Calculated properties

GeSi<sub>11</sub> [No. 156] by r²SCAN → atomic volume 20.3 Å³ per atom
MnZrSr<sub>2</sub>O<sub>6</sub> [No. 225] by PBE+U → atomic volume 12.8 Å³ per atom
Ge (germanium) [No. 206], external pressure of 3 GPa by SevenNet-0 (machine-learned potential) → atomic volume 20.7 Å³ per atom; vs experiment: Ge (Fd-3m) at ambient pressure: volume 22.63 Å³/atom (diffraction)
Sb<sub>4</sub>Al<sub>2</sub>N<sub>3</sub>As<sub>3</sub> [No. 156] by GGA-PBEsol → atomic volume 20.7 Å³ per atom
Si<sub>2</sub>CGe [No. 8], (001) in-plane biaxial strain of -1% by GGA-PBEsol → atomic volume 14.9 Å³ per atom
FeAl<sub>2</sub>O<sub>4</sub> (iron aluminate) [No. 227] by MACE-MPA-0 (machine-learned potential) → atomic volume 10.1 Å³ per atom; vs experiment: volume 9.69 Å³/atom (diffraction)
Lu<sub>2</sub>YAlO<sub>6</sub> [No. 155] by GGA-PBEsol → atomic volume 13.0 Å³ per atom
stannite Cu2CdGeSe4 [I-42m] by DFT-LDA → atomic volume 22.2 Å³ per atom